Computed values

Formula, Space group, System, Functional, Remark, E_vac − E_VBM [eV], measured
lime (CaO), -, "(110) face, 3.4 Å film", HSE06@PBE, -, 5.06, -
Ta2O5, "Cmmm, orthorhombic", "(010) face, 13.1 Å film", RPBE, -, 5.32, -
WSSe, "R3m, rhombohedral", "two-dimensional crystal, 2 layers", HSE06@PBE, doubtful, 5.81, -
ZnBi2Se4, -, two-dimensional crystal, DFT-PBE, -, 5.53, -
sinoite (Si2N2O), -, "(010) face, 8.3 Å film", DFT-PBE, -, 6.54, -
BiSb5Se3Te6, "Cm, monoclinic", "two-dimensional crystal, 2 layers", PBE+D3(BJ), -, 4.80, -
rutile GeO2, -, "(100) face, 6.7 Å film", PBE+D3(BJ), -, 8.21, -
TlBiSeTe, "R3m, rhombohedral", "(11-20) face, 6.5 Å film", DFT-PBEsol, -, 4.41, -
Rb2PdC2, "P-3m1, trigonal", "(11-20) face, 10.9 Å film", DFT-HSE06, -, 2.92, -
BiSbTe3, "R3m, rhombohedral", "two-dimensional crystal, 1 layer", HSE06@PBE, doubtful, 5.22, -
3R-MoS2, R3m, "sheet, 2 layers", optB86b-vdW, doubtful, 5.58, "MoS2 (2H monolayer, P63/mmc): ionisation energy = 6.02 eV (monolayer, UPS)"
BaCdSbF, P4/nmm, "(100) surface, 6.8 Å film", DFT-PBEsol, -, 3.24, -
wulfenite (PbMoO4), I41/a, "(001) surface, 9.0 Å film", r²SCAN+rVV10, -, 7.09, -
Al2Ge2O7, "C2/c, monoclinic", "(001) face, 9.1 Å film", PBE0@PBE, -, 9.75, -
GaAl2P3, "Imm2, orthorhombic", "(010) face, 5.8 Å film", HSE06@PBE, -, 5.98, -
GeS, -, two-dimensional crystal, TPSS, -, 5.17, -
Zn4SSe2Te, "P3m1, trigonal", "(11-20) face, 8.2 Å film", r²SCAN+rVV10, -, 5.85, -
α-MoO3, "Pnma, orthorhombic", "two-dimensional crystal, 2 layers", DFT-r2SCAN, -, 8.81, MoO3 (Pnma): ionisation energy = 9.5 eV
PtPdSe2S2, P21/c, "(001) surface, 11.2 Å film", HSE06@PBE, -, 5.31, -
SnGeTeSe, -, two-dimensional crystal, r²SCAN+rVV10, doubtful, 4.71, -
Al2NP, "P3m1, trigonal", "(11-20) face, 7.0 Å film", DFT-PBE, -, 5.32, -
Bi3Sb3Se4Te5, -, "neutral Se-on-Te antisite defect (site 5 of 5) in a sheet, 30-atom cell", LAK, doubtful, 5.21, -
RbLi2H3, P-3m1, "(11-20) surface, 10.0 Å film", DFT-HSE06, "doubtful: the cells may differ in a second way, such as a distortion that only some of them made, so their differences needn't come from the stated change", 3.52, -
Bi4S3Se3, -, sheet, r²SCAN+rVV10, -, 5.62, -